Calculated properties

cubic TaV4Mo in F-43m was studied in PBE, where its density of states N(E) averaged over approximately EF ± 0.4 eV equals 0.682 states/eV per atom. cubic ordered Ba0.5Sr0.5Pb3 in Fm-3m was studied in PET-OMAD-S (machine-learned potential), where its elastic-constant Debye temperature TD equals 131.3 K. In the lab, Ba0.5Sr0.5Pb3 (alloy, P63/mmc) shows a Debye temperature of 127 K (calorimetric, low-temperature Cp/T against T^2 fit). A sheet of BiSbSe3 in R3m (1 layer) was studied in HSEsol (remark: doubtful), where its ionization potential (IP) equals 6.07 eV. Within LDA, rhombohedral ordered Zr0.8Ti0.2N in R-3m (remark: doubtful: it includes the strain energy of another functional's geometry) is found to have a formation energy per atom of -2.15 eV per atom.